Computed values

[r²SCAN+rVV10] Y2ScSb3 (yttrium scandium antimonide) (space group C2/m): states at the Fermi level per eV per atom of its element (Y 4d) = 0.15, states at the Fermi level per eV per atom of its element (Sc 3d) = 0.16, states at the Fermi level per eV per atom of its element (Sb 5s) = 0.001, states at the Fermi level per eV per atom of its element (Sb 5p) = 0.084
[DFT (r2SCAN)] ThCu2Si2 (thorium copper silicide) (space group I4/mmm): electrons per atom (filled shells, Th 6d) = 3.0, band centre from the Fermi level (filled shells, Th 6d) = -3.47 eV, electrons per atom (filled shells, Th 5f) = 0.6, band centre from the Fermi level (filled shells, Th 5f) = -2.19 eV, electrons per atom (filled shells, Cu 3d) = 9.7, band centre from the Fermi level (filled shells, Cu 3d) = -4.14 eV
[DFT (r2SCAN)] Ca2Ni2Sn (space group Immm): states at the Fermi level = 0.64 per eV per atom
[r²SCAN+U+rVV10 shifted to the HSE06 gap] InVI2F (space group P4/mmm): calculated onset above band gap = 1.07 eV, onset of direct absorption at 10 per μm = 2.85 eV, direct absorption at 589 nm = 1.3 per μm, efficiency of an ideal solar cell 0.5 μm thick by direct absorption = 9.0 %
[DFT (r2SCAN)] RbRh5S8 (rubidium rhodium sulfide) (space group C2/m): hole mass (at 17° from a) = 0.69 m_e, hole mass (along b) = 5.1 m_e, hole mass (at 17° from the normal to the ab plane) = 6.9 m_e
[DFT (r2SCAN)] ScMn2SiC (space group Cmcm): resistivity times mean free path along worst axis = 26.7 ×10⁻¹⁶ Ω m², spin polarisation of current = 28 %
[r²SCAN+rVV10] C15H9BrCrO3 (space group P-1): electron mass (along b) = 2.2 m_e, electron mass (at 8° from the normal to the bc plane) = 4.4 m_e, electron mass (normal to the ab plane) = 47 m_e
[DFT (r2SCAN)] SrAg2SnGe (strontium silver tin germanide) (space group I4mm): permittivity at 633 nm (ε1) = 2.9, permittivity at 633 nm (ε2) = 9.1
[DFT (r2SCAN)] HfTa2Fe3 intermetallic (space group P4/mmm): mean Bader basin volume (Hf) = 14.4 Å³, mean Bader basin volume (Ta) = 14.7 Å³, mean Bader basin volume (Fe) = 15.0 Å³
[r²SCAN+rVV10] Ca2GaSbSe5 (space group Cmc21): bulk modulus = 49 GPa
[r²SCAN+rVV10] MgCdBr4 (magnesium cadmium bromide) (space group C2/m): electron mass within layers = 0.31 m_e, electron density of states mass = 0.35 m_e, effective density of conduction states at 300 K = 5.2e+18 per cm³, distance to the next conduction band = 1.68 eV, hole mass = 1.6 m_e, hole mass within layers = 1.2 m_e
[DFT (r2SCAN)] Fe2Sn intermetallic (space group Pnma), 119Sn Mössbauer spectrum: isomer shift against CaSnO3 or SnO2 (Sn) = 1.63 mm/s, quadrupole splitting (Sn) = -0.76 mm/s, field gradient Vzz (Sn) = 8.97 ×10²¹ V/m², field gradient's asymmetry (Sn) = 0.37
[r²SCAN+rVV10] CsLaHgCl6 (space group P-31c): calculated least direct gap = 3.37 eV, calculated band gap with spin-orbit coupling = 3.32 eV
[r²SCAN+rVV10] Tm6CoBi2 intermetallic (space group P-62m) (remark: 4f levels left out): states at Fermi level with spin-orbit coupling = 0.49 per eV per atom
[DFT (r2SCAN)] Pd12Ag3Ge (space group P4/mmm): net magnetic moment = 0.04 μB/atom
[DFT (r2SCAN)] ZrNbMoIr intermetallic (space group F-43m): bulk modulus = 220 GPa
[DFT (r2SCAN)] Zr5Pt intermetallic (space group Cmmm): states at the Fermi level = 0.86 per eV per atom
[r²SCAN+U] ZnNiF4 (space group Cmmm): mean Bader charge (Zn) = 1.53 e, mean Bader charge (Ni) = 1.51 e, mean Bader charge (F) = -0.76 e
[r²SCAN+rVV10] Rb3Sb2Br9 (space group P-3m1): volume = 35.5 Å³/atom; vs experimental value: volume = 37.89 Å³/atom (diffraction)
[DFT (r2SCAN)] Hf2NbRh intermetallic (space group P4/mmm): mean Bader basin volume (Hf) = 15.2 Å³, mean Bader basin volume (Nb) = 19.8 Å³, mean Bader basin volume (Rh) = 22.9 Å³
[DFT (r2SCAN)] Ba2Zn3GaAl4 intermetallic (space group P-4m2): colour CIELAB (L*) = 79, colour CIELAB (a*) = 4, colour CIELAB (b*) = -2, colour CIELAB (C*) = 5
[DFT (r2SCAN)] K6InSn2 intermetallic (space group R-3m): states at the Fermi level = 0.36 per eV per atom
[DFT (r2SCAN)] L12 Fe3Ga: electrons per atom (filled shells, Fe 3d) = 6.8, band centre from the Fermi level (filled shells, Fe 3d) = -2.60 eV, electrons per atom (filled shells, Ga 4s) = 1.3, band centre from the Fermi level (filled shells, Ga 4s) = -7.55 eV, electrons per atom (filled shells, Ga 4p) = 2.7, band centre from the Fermi level (filled shells, Ga 4p) = -3.99 eV
[DFT (r2SCAN)] Er3Co2Ge4 (erbium cobalt germanide) (space group C2/m): electrons per atom (filled shells, Er 5d) = 2.2, band centre from the Fermi level (filled shells, Er 5d) = -2.80 eV, electrons per atom (filled shells, Co 3d) = 7.9, band centre from the Fermi level (filled shells, Co 3d) = -2.08 eV, electrons per atom (filled shells, Ge 4s) = 1.3, band centre from the Fermi level (filled shells, Ge 4s) = -9.06 eV